Calculated properties

## Ni3TiO5 in R-3m, rhombohedral
r2SCAN+U results
volume: 10.1 A^3/atom

## CaGe2Br6 in P-31m
r2SCAN results
volume: 30.8 A^3/atom

## HoCrTeO6 in P-31c, trigonal
r2SCAN+U results
volume: 12.1 A^3/atom

## Te2SO7 in Pmn2_1, orthorhombic, spin-restricted
r2SCAN+rVV10 results
volume: 14.2 A^3/atom
experiment: Te2SO7 (Pmn21): volume 14.33 Å³/atom (diffraction)

## Mg3VN2Se2 in P21
r2SCAN+rVV10 results
volume: 16.8 A^3/atom

## BaLaNbO5 in P21/c
r2SCAN results
volume: 14.3 A^3/atom

## IrAsS3 in P2_1/c, monoclinic
r2SCAN+rVV10 results
volume: 20.7 A^3/atom

## Cu2ZrGeO6 in P-1, triclinic
r2SCAN results
volume: 10.5 A^3/atom

## Gd2RuO5 in P2_1/c, monoclinic
r2SCAN+rVV10 results
volume: 11.9 A^3/atom

## BaLaO2 in P-3m1, trigonal
r2SCAN results
volume: 21.9 A^3/atom

## Tl2Sn2TaO5 in P2/c
r2SCAN results
volume: 17.3 A^3/atom

## Ni3CuGeSi3 in Pm, monoclinic
r2SCAN+rVV10 results
volume: 12.5 A^3/atom

## BaCl2F8 in I-4, tetragonal
r2SCAN results
volume: 15.8 A^3/atom

## GeSbBr8 in P-1, triclinic
r2SCAN+rVV10 results
volume: 33.2 A^3/atom

## Cu4HfO4 in Pcca, orthorhombic
r2SCAN results
volume: 12.7 A^3/atom

## manganese ferrite in Cmcm, orthorhombic
r2SCAN+U results
volume: 10.1 A^3/atom
experiment: MnFe2O4 (Fd-3m): volume 10.96 Å³/atom (diffraction)